Calculated properties

orthorhombic AlGaNAs (space group Pmm2), lattice fixed to that of GaAlNP; r²SCAN; electronic density of states near the Fermi level (within about 0.2 eV): 0.099 states/eV per atom
Na2Cd3S4 (space group P-43m); PBEsol; reciprocal of the direction-averaged inverse hole effective mass: 0.446 m0; G<sub>Hill</sub>: 14.45 GPa; VRH Young's modulus: 38.89 GPa; C<sub>11</sub>: 62.12 GPa; C<sub>12</sub>: 32.03 GPa
tetragonal germanium dioxide (space group P4<sub>2</sub>/mnm), lattice fixed to that of TiO<sub>2</sub>; PBEsol (remark: doubtful); static dielectric constant κ: 21.9; vs experiment: unstrained GeO2 (P42/mnm): static permittivity = 14.5 (single crystal, in the basal plane, infrared reflectance)
monoclinic MoZrTi<sub>2</sub>C<sub>4</sub> (space group C2/m), biaxial ε<sub>∥</sub> = -1%, (001) plane; rSCAN; electronic density of states near the Fermi level (within about 0.2 eV): 0.326 states/eV per atom
cubic Au<sub>2</sub>Mg (space group Fd-3m); PBEsol; electronic density of states near the Fermi level (within about 0.2 eV): 0.419 states/eV per atom
Hf2CSn MAX phase (space group P63/mmc); PBE; unit-cell parameter a: 3.341 Å; c lattice constant: 14.49 Å; D<sub>calc</sub>: 11.56 g/cm^3; avg. NN distance r<sub>NN</sub>: 2.483 Å; vs experiment: a = 3.32, c = 14.388 Å, density = 11.8 g/cm³
monoclinic NbTaLi<sub>2</sub>O<sub>6</sub> (space group C2), uniaxially strained by -1% along [001]; HSE06@PBE; calculated E<sub>g</sub>: 5.67 eV
alpha-gallium, uniaxially strained by +2% along [010]; PBEsol (remark: doubtful); length of lattice vector b: 7.785 Å; vs experiment: Ga (Cmce): a = 4.523, b = 7.661, c = 4.524 Å (diffraction, on the paper's own axes)
rhombohedral octalithium plumbate (space group R-3); PBEsol; lowest zone-center optical phonon frequency (negative if imaginary): 173.2 cm^-1
AuS2 (space group Fmmm); r²SCAN+rVV10 (remark: doubtful: two programs disagree under rev-vdW-DF2); length of lattice vector b: 6.855 Å
orthorhombic CuMgP (space group Pnma); PBE (remark: doubtful: the gap is so narrow that the bands may be crossed or inverted); calculated E<sub>g</sub>: 0.02 eV
CuPt-ordered InP<sub>0.5</sub>As<sub>0.5</sub>, uniaxially strained by +1% along [0001]; PBE+D3(BJ) (remark: without LO-TO splitting); highest Γ-point phonon frequency: 299 cm^-1
tetragonal Ga<sub>2</sub>NP (space group P-4m2), uniaxially strained by -1.2% along [100]; PBE; atomic volume: 15.9 Å^3/atom
tetragonal HgCuCl<sub>4</sub> (space group P-4m2); PBE+D3(BJ); atomic volume: 25.5 Å^3/atom
rhombohedral ZnAlInO<sub>4</sub> (space group R3m), biaxial ε<sub>∥</sub> = +2%, (0001) plane; PBE; strain component in the direction normal to (0001): -1.746 %
tetragonal TaSbO<sub>5</sub> (space group I4mm); HSE06@PBE; calculated E<sub>g</sub> (direct): 3.865 eV
Hf2Se3Te (space group P-3m1), P-3m1 order with 25% unlike pairs; PET-MAD-S 1.6 (machine-learned potential) (remark: doubtful: it includes the strain energy of another functional's geometry); heat of formation: -1.39 eV atom⁻¹
orthorhombic Nb<sub>3</sub>HfSe<sub>5</sub>O<sub>3</sub> (space group Pmm2); r²SCAN (remark: doubtful: it includes the strain energy of another functional's geometry); heat of formation: -1.61 eV atom⁻¹
B1 potassium bromide, P = 1 GPa; r²SCAN; calculated E<sub>g</sub>: 5.23 eV; vs experiment: KBr (rock salt, Fm-3m) at ambient pressure: band gap = 7.4 eV (mostly low-temperature values)
tetragonal MoTiN (space group I4<sub>1</sub>md), biaxial ε<sub>∥</sub> = -1.6%, (001) plane; LDA; electronic density of states near the Fermi level (within about 0.2 eV): 0.886 states/eV per atom
CdI2-type iron(II) iodide, +2% [11-20] uniaxial strain, lateral dimensions fixed; LDA; magnetization M: 0.00 μ_B/atom
orthorhombic NbRuO<sub>4</sub> (space group Cmmm), biaxial ε<sub>∥</sub> = +0.8%, (100) plane; PBEsol; unit-cell parameter a: 6.460 Å; length of lattice vector b: 6.643 Å; c lattice constant: 3.107 Å; D<sub>calc</sub>: 6.426 g/cm^3; avg. NN distance r<sub>NN</sub>: 1.999 Å; shortest bond length from Ru to its first coordination sphere: 1.989 Å
quartz (silica) (space group P3<sub>2</sub>21), biaxial ε<sub>∥</sub> = -2%, (0001) plane; PBE (remark: without LO-TO splitting); highest Γ-point phonon frequency: 1133 cm^-1; vs experiment: unstrained SiO2 (P3221): highest zone-centre phonon = 1157 cm⁻¹ (1.5 K, infrared reflectivity fit)
GaCsS<sub>2</sub>-mC16, uniaxially strained by +1% along [010]; PBE; atomic volume: 33.3 Å^3/atom; vs experiment: unstrained GaCsS2 (C2/c): volume = 30.83 Å³/atom (diffraction)
WNbS<sub>2</sub>Te<sub>2</sub>, ultrathin sheet; PBEsol; heat of formation: -0.59 eV atom⁻¹
monoclinic GaInO<sub>3</sub> (space group Cm), (100) in-plane biaxial strain of +3%, no out-of-plane cell relaxation; PBEsol+D3(BJ); calculated E<sub>g</sub> (direct): 0.609 eV; vs experiment: unstrained GaInO3 (β-Ga2O3 type, C2/m): band gap = 3.3 eV (approximate)
tetragonal SnTiCa<sub>2</sub>O<sub>6</sub> (space group P4/mmm); PBEsol; calculated E<sub>g</sub>: 1.85 eV
monoclinic ordered Si<sub>0.5</sub>Sn<sub>0.5</sub> (space group Cm), uniaxially strained by -0.75% along [010]; PBE; electronic density of states near the Fermi level (within about 0.2 eV): 0.070 states/eV per atom; strain-induced change in total energy: 0.516 meV/atom; σ (uniaxial, tension positive): -0.696 GPa
monoclinic Pd<sub>4</sub>SrBaSb<sub>4</sub> (space group C2/m); PBE; electronic density of states near the Fermi level (within about 0.2 eV): 0.463 states/eV per atom
Eu2Pd4Bi5 (space group P21/m); PBE+U; unit-cell parameter a: 10.78 Å; length of lattice vector b: 4.659 Å; c lattice constant: 11.35 Å; cell angle beta (conventional cell): 99.60 °
MgSe (space group P63mc); PBE; lowest zone-center optical phonon frequency (negative if imaginary): 19.33 cm^-1; mean clamped-ion dielectric constant: 4.653; mean long-wavelength refractive index: 2.157; double refraction (n<sub>e</sub> − n<sub>o</sub>): 0.002; vs experiment: MgSe (phase not stated): refractive index = 2.44 (at 589 nm); MgSe (rock salt, Fm-3m): electronic permittivity = 5.9
hexagonal ordered In<sub>0.5</sub>Ga<sub>0.5</sub>Se (space group P6<sub>3</sub>mc); PBE+D4; heat of formation: -0.50 eV atom⁻¹